Calculated properties

| Compound | Space group | Case | Theory | Remark | Result | lab value |
|---|---|---|---|---|---|---|
| LiIO3 | P63 | - | PBE+D3 | - | lattice constant a 5.439 Å; lattice constant c 5.105 Å | a = 5.478, c = 5.17 Å (diffraction) |
| trigonal TlAgSe2 | P-31m, #162 | - | r2SCAN0 | it relaxed far from the starting structure | volume 33.2 Å³/atom | volume = 28.01 Å³/atom (diffraction) |
| calcite-type CdCO3 | - | - | rev-vdW-DF2 | - | elastic constant C33 98.9 GPa; elastic constant C44 34.2 GPa; elastic constant C66 43.9 GPa | - |
| L12 ZrRh3 | Pm-3m | - | revPBE | - | bulk modulus 202 GPa | - |
| monoclinic CuNb3O8 | P21/c, #14 | using the r²SCAN-relaxed structure | r2SCANh | - | calculated least direct gap 1.55 eV | smallest direct gap = 1.45 eV (powder, optical absorption edge) |
| Cs2Sb | Pnma | - | SCAN | - | energy of formation -0.53 eV/atom | - |
| bixbyite Lu2O3 | - | - | DFT-HSE06 | - | isotropic shear modulus 75.2 GPa; isotropic Young's modulus 195 GPa; isotropic Poisson's ratio 0.296; elastic constant C11 245 GPa; elastic constant C12 116 GPa; elastic constant C13 116 GPa | shear modulus = 69.31 GPa (Mn2O3 type, polycrystal, 293 K, 96% dense, resonance), Young's modulus = 200 GPa (ceramic), Poisson's ratio = 0.3 (ceramic) |
| rhombohedral Ce15B8N25 | R-3c, #167 | using the r²SCAN-relaxed structure | LAK | - | calculated band gap 0.00 eV | - |
| wurtz-stannite AgCd2GaS4 | - | using the r²SCAN-relaxed structure | an optimally tuned hybrid with spin-orbit coupling | - | calculated band gap 2.66 eV | band gap = 2.15 eV (300 K) |
| tetragonal CsAuCl3 perovskite | - | - | vdW-DF3-opt2 | - | energy of formation -1.24 eV/atom | - |
| inverse spinel Fe2TiO4 | Imma, #74 | - | PBE+D3 | D3 may have made this false | energy of formation -1.86 eV/atom | Fe2TiO4 (spinel, Fd-3m): formation enthalpy = -1501.2 kJ/mol, or -2.2227 eV/atom (298 K) |
| bismuthinite (Bi2S3) | Pnma | - | rVV10 | - | volume 26.0 Å³/atom | volume = 24.91 Å³/atom (diffraction) |
| cubic NaBrO3 | P213, #198 | - | RPBE | - | energy of formation -0.47 eV/atom | formation enthalpy = -334.1 kJ/mol (298.15 K, National Bureau of Standards evaluation of thermochemical measurements) |
| tetragonal UB4 | P4/mbm, #127 | - | revPBE+D3 | - | lattice constant a 6.941 Å; lattice constant c 3.903 Å | a = 7.075, c = 3.979 Å (UB4 type, X-ray diffraction) |
| rhombohedral KAl3(SO4)2(OH)6 | R-3m, #166 | - | revPBE, Reuss's bound, as under hydrostatic pressure | - | bulk modulus 27 GPa | - |
| L12 ThRh3 | - | - | MS2 | - | lattice constant a 4.070 Å | a = 4.148 Å (L1_2) |